First-principles data

r2SCAN+U run on monoclinic NiPtGeO5 in P21/c finished: volume per atom = 10 Å³ per atom
r2SCAN+rVV10 run on tetragonal Hf4S5 in I4/mmm finished: volume per atom = 18 Å³ per atom
r2SCAN run on monoclinic SrBS3 in C2/c, treated as non-magnetic finished: volume per atom = 25 Å³ per atom
r2SCAN run on Li3Te2 in C2 finished: volume per atom = 24 Å³ per atom
r2SCAN+U run on monoclinic Co2MnSiO6 in P2/c finished: volume per atom = 11 Å³ per atom
r2SCAN run on tetragonal MgPtSn2 in I4/mmm finished: volume per atom = 24 Å³ per atom
r2SCAN run on triclinic La3ZrN4 in P-1 finished: volume per atom = 17 Å³ per atom
r2SCAN+rVV10 run on monoclinic La4CuP4O in C2/m finished: volume per atom = 23 Å³ per atom
r2SCAN run on SrSc2O4 in P21/m finished: volume per atom = 14 Å³ per atom
r2SCAN run on monoclinic PtTi2O6 in P21/c finished: volume per atom = 10 Å³ per atom
r2SCAN run on rhombohedral NaCrSe2 in R-3m finished: volume per atom = 21 Å³ per atom; vs experimental value: volume = 20.50 Å³/atom (300 K, diffraction)
r2SCAN run on Ca2MoCu in Pmma finished: volume per atom = 27 Å³ per atom
r2SCAN+rVV10 run on orthorhombic La2NiSnS6 in Pmn21 finished: volume per atom = 21 Å³ per atom
r2SCAN+rVV10 run on rhombohedral NbPdS3 in R-3 finished: volume per atom = 21 Å³ per atom
r2SCAN run on orthorhombic Ba3RuO5 in Immm finished: volume per atom = 17 Å³ per atom
r2SCAN+rVV10 run on ZnGaPO in Pca21 finished: volume per atom = 17 Å³ per atom
r2SCAN run on monoclinic La3Au5Si2 in Pm finished: volume per atom = 23 Å³ per atom
r2SCAN run on orthorhombic La2Pd3Cu2 in Cmcm finished: volume per atom = 20 Å³ per atom
r2SCAN run on SbO2 in Cm, no spin finished: volume per atom = 16 Å³ per atom; vs experimental value: SbO2 (Pna21): volume = 12.90 Å³/atom (diffraction)
r2SCAN run on Mn2AlGe2 in Cmmm finished: volume per atom = 17 Å³ per atom
r2SCAN+rVV10 run on orthorhombic Ba5Sb4 in Cmce finished: volume per atom = 41 Å³ per atom
r2SCAN+U run on Ni2Ga2O5 in P-1 finished: volume per atom = 10 Å³ per atom
r2SCAN+U run on monoclinic CuNiHfO4 in P2/c finished: volume per atom = 11 Å³ per atom
r2SCAN run on hexagonal V3BN4 in P63mc finished: volume per atom = 8 Å³ per atom